Benchmark for chalcopyrite MgSiP2

Lattice constant a. Calculations give 5.666 Å with HSE06+D3, 5.697 Å with OFR2, 5.715 Å with PBE0, 5.713 Å with r2SCAN, 5.736 Å with AM05, 5.75 Å with vdW-DF-cx, 5.68 Å with LDA, 5.782 Å with revPBE, 5.746 Å with PBE, 5.706 Å with r²SCAN+D4, 5.711 Å with HSE06, 5.703 Å with LAK, 5.731 Å with B3LYP and 5.735 Å with PBEsol. Experiment gives 5.72 Å, 5.718 Å (chalcopyrite, 298 K) and 5.721 Å (chalcopyrite, 298 K).

Volume. Calculations give 20.76 Å³/atom with r²SCANh, 20.99 Å³/atom with rev-vdW-DF2, 20.91 Å³/atom with vdW-DF3-opt1, 20.71 Å³/atom with PBEsol, 20.64 Å³/atom with r²SCAN0, 21.12 Å³/atom with MS-PBEl, 20.77 Å³/atom with PBE0, 21.22 Å³/atom with SevenNet-l3i5 (machine-learned potential), 21.18 Å³/atom with PET-OMat-S (machine-learned potential), 20.8 Å³/atom with HSE06, 20.8 Å³/atom with r2SCAN, 22.01 Å³/atom with vdW-DF2, 20.65 Å³/atom with r²SCAN-L and 20.31 Å³/atom with LDA. In the lab it is 20.65 Å³/atom (diffraction).

Density. Calculations give 2.34 g/cm³ with LDA, 2.26 g/cm³ with LAK, 2.37 g/cm³ with HSE06+D3, 2.28 g/cm³ with HSE06, 2.244 g/cm³ with PBE, 2.29 g/cm³ with r²SCAN+rVV10, 2.292 g/cm³ with PBEsol, 2.29 g/cm³ with r²SCANh, 2.28 g/cm³ with r2SCAN and 2.32 g/cm³ with HSEsol. Experiment gives 2.29 g/cm³ (chalcopyrite, from lattice constants), 2.296 g/cm³ (chalcopyrite, X-ray) and 2.3 g/cm³ (chalcopyrite, 298 K, X-ray).

Lattice constant c. Calculations give 10.55 Å with BLYP, 10.03 Å with PBE+D3, 10.4 Å with B3LYP, 10.18 Å with r²SCANh, 10.17 Å with PBE0, 10.17 Å with HSE06, 10.37 Å with rVV10, 10.25 Å with PBE, 9.769 Å with revPBE+D3, 10.08 Å with PBEsol, 10.22 Å with rev-vdW-DF2, 10.19 Å with optB86b-vdW, 10.18 Å with r2SCAN and 10.05 Å with LDA. Measurements give 10.11 Å and 10.12 Å (chalcopyrite, 298 K).

Band gap. Calculations give 2.35 eV with GW (G0W0@HSE06), 1.20 eV with LDA, 2.37 eV with HLE17, on the r²SCAN structure, 1.62 eV with r2SCAN, 1.21 eV with LDA+SOC, 2.34 eV with GW (G0W0@r²SCAN), 2.01 eV with LAK, on the r²SCAN structure, 2.01 eV with GW (G0W0@PBE), 2.00 eV with HSE06, on the r²SCAN structure, 1.62 eV with SCAN, 2.66 eV with PBE0, 1.15 eV with PBEsol, 2.16 eV with mBJ and 2.00 eV with HSE06. Measurements give 2.34 eV (chalcopyrite, UV-vis-NIR transmittance), 2.2 eV and 2.03 eV (chalcopyrite, 298 K, pseudodirect, E perpendicular to c, photoconductivity).

Electronic dielectric constant. Calculations give 7.715 with r²SCAN+D3(BJ), 7.46 with HSE06, 7.31 with r²SCANh, 7.713 with r²SCAN+D3(BJ)-ATM, 7.69 with r²SCAN+rVV10 with independent particles and HSE06's gap, 7.714 with r²SCAN+D4, 7.59 with HSEsol, 7.715 with r2SCAN, 7.66 with r²SCAN shifted to the HSE06 gap, 8.59 with PBE and 7.66 with an independent-particle absorption spectrum (r²SCAN, shifted to HSE06's gap), by independent particles. In the lab it is 7.423 (single crystal, in the basal plane, ellipsometry) and 7.622 (single crystal, along c, ellipsometry).